formula & space group & method & bulk modulus B [GPa] & expt. \\
\hline
NiCe & Cmcm & r2SCAN & 55 & bulk modulus 25 GPa (295 K, powder X-ray diffraction under pressure) \\
Mg(ClO4)2 & P21/c & r2SCAN & 35 & - \\
In3AsP2 & Cc & r²SCAN+rVV10 & 67 & - \\
SnTi3N & Pm-3m & r2SCAN & 151 & - \\
Sm4SnS2 & Cmcm & r2SCAN & 75 & - \\
Sc4SeS4 & C2/m & r2SCAN & 73 & - \\
Bi2Ca3Ge3O12 & Ia-3d & r2SCAN & 110 & - \\
wurtzite InSb & - & r²SCAN+rVV10 & 46 & InSb (F-43m): bulk modulus 46.9 GPa (298 K, adiabatic) \\
GaInO3 II & - & r2SCAN & 198 & - \\
KZnScTe3 & Cmcm & r²SCAN+rVV10 & 26 & - \\
Al5AgS8 & P-4 & r2SCAN & 49 & - \\
Sc2CaO4 & Pmmn & r2SCAN & 121 & - \\
Cd2Ge2As3P & C2 & r2SCAN & 64 & - \\
Rh2ErB2C & I4/mmm & PBEsol & 222 & - \\
tetragonal CdP2 & - & r2SCAN & 62 & - \\
Tl6LiNa12 & R-3 & r²SCAN+rVV10 & 16 & - \\
NaV2O4 & Pmmn & r²SCAN+U & 86 & - \\
delafossite InAgO2 & R-3m & r²SCAN+rVV10 & 132 & - \\
beta-ZnC2O4 & - & r2SCAN & 55 & - \\
Mn7(PO4)6 & P-1 & r²SCAN+U & 76 & - \\
AlKSb4 & Pnma & r2SCAN & 24 & - \\
Ca3La2Ge3O12 & Ia-3d & r2SCAN & 102 & - \\
MnP-type MoAs & - & r2SCAN & 179 & - \\
AlCu2Sc & Fm-3m & r2SCAN & 119 & - \\
TaLaBa2O6 & C2/m & r2SCAN & 132 & - \\
Ti3Ag2 & I4/mmm & r2SCAN & 118 & - \\
GaZr3C4 & Pm-3m & r2SCAN & 206 & - \\
Bi8Se3 & R-3m & r²SCAN+D4 & 34 & - \\
GeV3O9 & P4/ncc & r²SCAN+U & 19 & - \\
MnMg3O4 & I4/mmm & r²SCAN+U & 163 & - \\
InZr3N2 & P63/mmc & PBEsol & 170 & - \\
Cu2PbTeSe2 & Cmc21 & r²SCAN+rVV10 & 55 & - \\